{"compound": "Fe2Co2PtNi", "space_group": "Amm2", "method": "PBEsol", "lattice parameter a [Å]": 3.517, "b [Å]": 3.646, "cell length c [Å]": 10.84, "mass density [g/cm3]": 11.55, "average nearest-neighbor distance ⟨dNN⟩ [Å]": 2.500, "minimum atomic pair distance r_min [Å]": 2.480}
{"compound": "LiLaTi2O6", "space_group": "Pmm2", "system": "Hf substituting for Ti, 1 in 8", "method": "r2SCAN", "lattice parameter a [Å]": 3.900, "b [Å]": 7.810, "cell length c [Å]": 3.970, "average distance from the impurity site to the 6 nearest atoms [Å]": 2.050, "change in average atomic volume [%]": 2.065}
{"compound": "TaNb2N3", "space_group": "Amm2", "system": "W_Ta, x_W = 20%", "method": "PBE", "lattice parameter a [Å]": 2.882, "b [Å]": 2.953, "cell length c [Å]": 15.35, "average distance from the impurity site to the 6 nearest atoms [Å]": 2.206, "change in average atomic volume [%]": -0.483}
{"compound": "Cr5Te8", "space_group": "P-3m1", "system": "vanadium substituting for chromium (site 2 of 3), x_V = 20%", "method": "PBE", "lattice parameter a [Å]": 7.919, "cell length c [Å]": 6.034, "average distance from the impurity site to the 8 nearest atoms [Å]": 2.813, "change in average atomic volume [%]": -0.949}
{"compound": "MoSSe", "space_group": "P-6m2", "system": "P_S, x_P = 12.5%", "method": "r2SCAN+D3(BJ)", "lattice parameter a [Å]": 3.247, "cell length c [Å]": 12.45, "change in average atomic volume [%]": -0.970}
{"compound": "Zn4GeSiO8", "space_group": "I-4", "method": "PBEsol", "lattice parameter a [Å]": 7.084, "cell length c [Å]": 6.553}
{"compound": "TiCu", "space_group": "P-6m2", "method": "PBE", "lattice parameter a [Å]": 2.713, "cell length c [Å]": 4.565}
{"compound": "VOCl", "space_group": "Pmmn", "method": "PBE+D3(BJ)", "lattice parameter a [Å]": 3.324, "b [Å]": 3.751, "cell length c [Å]": 7.759, "mass density [g/cm3]": 3.515, "average nearest-neighbor distance ⟨dNN⟩ [Å]": 2.081, "average interlayer distance d [Å]": 7.759, "lab value": "a = 3.78, b = 3.3, c = 7.91 Å (orthorhombic layered oxyhalide (FeOCl type), on the paper's own axes), density = 3.44 g/cm³ (FeOCl type, 293 K, pycnometry)"}
{"compound": "sphalerite-type CdTe", "method": "PBE", "lattice parameter a [Å]": 6.594, "lab value": "a = 6.482 Å (zinc blende)"}
{"compound": "B1 TiC", "system": "W_Ti, 1-in-16 replacement", "method": "r2SCAN", "lattice parameter a [Å]": 4.332, "average distance from the impurity site to the 6 nearest atoms [Å]": 2.153, "change in average atomic volume [%]": -0.066}
{"compound": "ScN", "space_group": "I4/mmm", "system": "Si_N, -1% (001) epitaxial strain, dopant fraction 1/16", "method": "PBEsol", "lattice parameter a [Å]": 3.126, "cell length c [Å]": 4.597, "average distance from the impurity site to the 6 nearest atoms [Å]": 2.402, "change in average atomic volume [%]": 2.175}
{"compound": "VNbSe4", "space_group": "P-6m2", "method": "PBE+D3(BJ)", "lattice parameter a [Å]": 3.370, "cell length c [Å]": 11.99}
{"compound": "Ga4Sb3Bi", "space_group": "P-4m2", "method": "PBE", "lattice parameter a [Å]": 4.487, "cell length c [Å]": 12.28}
{"compound": "SiGe", "space_group": "Pmma", "method": "PBE", "lattice parameter a [Å]": 3.965, "b [Å]": 3.974, "cell length c [Å]": 5.606}
{"compound": "Co2PtTiAl4", "space_group": "Amm2", "method": "PBE", "lattice parameter a [Å]": 3.942, "b [Å]": 6.790, "cell length c [Å]": 8.155, "mass density [g/cm3]": 7.131, "average nearest-neighbor distance ⟨dNN⟩ [Å]": 2.528, "Ti–neighbour distance averaged over the 14 closest atoms [Å]": 2.815}
{"compound": "cubic BaZrO3", "space_group": "Pm-3m", "system": "Sn_Zr, 1-in-8 replacement", "method": "LDA", "lattice parameter a [Å]": 4.153, "average distance from the impurity site to the 6 nearest atoms [Å]": 2.069, "change in average atomic volume [%]": -0.547}
{"compound": "SnSi3", "space_group": "P3m1", "method": "PBE", "lattice parameter a [Å]": 4.056, "cell length c [Å]": 6.728, "mass density [g/cm3]": 3.517, "average nearest-neighbor distance ⟨dNN⟩ [Å]": 2.438, "minimum interatomic distance excluding H atoms [Å]": 2.377}
{"compound": "Ti2TaWN4", "space_group": "P3m1", "method": "PBEsol", "lattice parameter a [Å]": 2.876, "cell length c [Å]": 11.09}
{"compound": "Sc5InN6", "space_group": "C2/m", "method": "PBE", "lattice parameter a [Å]": 16.68, "b [Å]": 3.224, "cell length c [Å]": 5.573, "mass density [g/cm3]": 4.973, "average nearest-neighbor distance ⟨dNN⟩ [Å]": 2.244, "conventional unit cell angle β [degrees]": 109.3}
{"compound": "MgCd2S3", "space_group": "Pmn21", "method": "r2SCAN", "lattice parameter a [Å]": 4.105, "b [Å]": 12.33, "cell length c [Å]": 5.797, "mass density [g/cm3]": 3.909, "average nearest-neighbor distance ⟨dNN⟩ [Å]": 2.493, "minimum atomic pair distance r_min [Å]": 2.444}
{"compound": "MgFeO2", "space_group": "R-3m", "method": "PBE", "lattice parameter a [Å]": 2.986, "cell length c [Å]": 15.14}
{"compound": "YScGaN3", "space_group": "P3m1", "method": "PBEsol", "lattice parameter a [Å]": 3.231, "cell length c [Å]": 7.685}
{"compound": "MoPt2Si3", "space_group": "Pmc21", "system": "Ga_Si (next to 1 Mo, 5 Pt and 2 Si), 1-in-12 replacement", "method": "PBEsol", "lattice parameter a [Å]": 3.484, "b [Å]": 9.185, "cell length c [Å]": 5.475, "average distance from the impurity site to the 8 nearest atoms [Å]": 2.624, "change in average atomic volume [%]": 0.508}
{"compound": "beta-Nb2N", "space_group": "P-31m", "method": "PBEsol", "lattice parameter a [Å]": 5.259, "cell length c [Å]": 4.950, "lab value": "a = 5.267, c = 4.987 Å"}
{"compound": "GaB2As3", "space_group": "Imm2", "method": "r2SCAN", "lattice parameter a [Å]": 3.563, "b [Å]": 10.75, "cell length c [Å]": 5.129, "mass density [g/cm3]": 5.346, "average nearest-neighbor distance ⟨dNN⟩ [Å]": 2.137, "minimum atomic pair distance r_min [Å]": 2.090}
{"compound": "spinel NiCo2S4", "method": "PBEsol", "lattice parameter a [Å]": 9.196, "mass density [g/cm3]": 5.206, "average nearest-neighbor distance ⟨dNN⟩ [Å]": 2.159, "Ni–neighbour distance averaged over the 4 closest atoms [Å]": 2.136, "lab value": "a = 9.384 Å (powder)"}
{"compound": "MgZnSnO4", "space_group": "Imma", "method": "PBEsol", "lattice parameter a [Å]": 6.053, "b [Å]": 6.238, "cell length c [Å]": 8.703}
{"compound": "PdNi", "space_group": "C2/m", "system": "Ag_Ni, x_Ag = 8.33%", "method": "PBEsol", "lattice parameter a [Å]": 8.800, "b [Å]": 2.676, "cell length c [Å]": 4.484, "average distance from the impurity site to the 12 nearest atoms [Å]": 2.674, "change in average atomic volume [%]": 2.095}
{"compound": "Sn2Pb3Ge5", "space_group": "R3m", "method": "PBEsol", "lattice parameter a [Å]": 4.414, "cell length c [Å]": 54.08}
{"compound": "Zn5S4Se", "space_group": "R3m", "system": "Cl substituting for S (site 2 of 4), 25% Cl", "method": "PBEsol", "lattice parameter a [Å]": 3.837, "cell length c [Å]": 49.67, "average distance from the impurity site to the 4 nearest atoms [Å]": 2.625, "change in average atomic volume [%]": 6.258}
{"compound": "Ba3SrSi8", "space_group": "R32", "method": "PBEsol", "lattice parameter a [Å]": 9.347, "cell length c [Å]": 11.53}
{"compound": "InAl3O6", "space_group": "R3", "method": "PBE", "lattice parameter a [Å]": 5.005, "cell length c [Å]": 13.46}